Computed values

compound  symmetry  system  method  remark  result  experiment
TaNb2VO10  Pm  -  PBEsol+U  doubtful: the differences between the cells may be largely numerical noise or rounding  harmonic average of the effective mass of holes over crystal directions 2.545 m0  -
Mn2Sm2O7  No. 227  -  PBE+U  -  mean atomic volume 12.0 Å³ per atom  -
AlInSc2O6  No. 146  -1% biaxial strain in the (0001) plane  SevenNet-0 (machine-learned potential)  -  strain energy 2.525 meV atom⁻¹; average of the two in-plane principal stresses (tension taken as positive) -3.586 GPa  -
HfSrO3  No. 74  -  DFT (r2SCAN)  doubtful: it includes the strain energy of another functional's geometry  relative total energy (I4/mcm phase taken as zero) -2.12 meV atom⁻¹  -
MnAs2O6  No. 162  -2.4% uniaxial strain along [11-20], other dimensions held  SevenNet-0 (machine-learned potential)  -  strain energy 5.770 meV atom⁻¹; stress along the uniaxial loading direction (positive for tension) -7.182 GPa  -
PdLi2I6  No. 139  -  DFT (PBEsol)  -  E_form -0.63 eV atom⁻¹  -
GaScO3  No. 155  on the lattice of InGaO3  DFT (r2SCAN)  -  calculated minimum vertical band gap 3.705 eV  -
PtSi  No. 216  -  SevenNet-l3i5 (machine-learned potential)  -  modulus of rigidity (Hill average) 4.36 GPa; Young's modulus (Voigt–Reuss–Hill average) 12.89 GPa; relative total energy (Pnma phase taken as zero) 249.3 meV atom⁻¹  -
GeC3O8  No. 5  -  DFT (PBEsol)  -  E_form -1.13 eV atom⁻¹  -
SnO2  P6222  -  vdW-DF-cx  -  mean atomic volume 22.6 Å³ per atom  SnO2 (P42/mnm): volume 11.92 Å³/atom (diffraction)
AlZrHf2  No. 25  -0.8% biaxial strain in the (010) plane  DFT (r2SCAN)  -  D(E) averaged from about 0.2 eV below to about 0.2 eV above E_F 0.803 states/eV per atom; avg. Fermi velocity v_F 2.781 10⁵ m/s  -
PbGeO2  No. 129  -  DFT (LDA)  -  effective mass of electrons 0.31 m0  -
H2FeO2  -  freestanding sheet, -0.5% biaxial strain in its plane  r2SCAN+rVV10  -  electron affinity (EA) 1.14 eV  -
Fe3NdCa2O7  No. 25  -  PBE+U  -  mean atomic volume 13.5 Å³ per atom  -
cotunnite (PbCl2)  No. 62  +2.4% biaxial strain in the (010) plane  rSCAN  doubtful: the k-points may have missed a band edge, or a crossing of bands  calculated minimum vertical band gap 4.444 eV  unstrained PbCl2 (orthorhombic, Pnma): band gap 4.86 eV (5 K, from n=1 and n=2 excitons, assumed hydrogenic, exciton series)
BaCO3  No. 12  -  SCAN  -  calculated electronic band gap 4.82 eV  -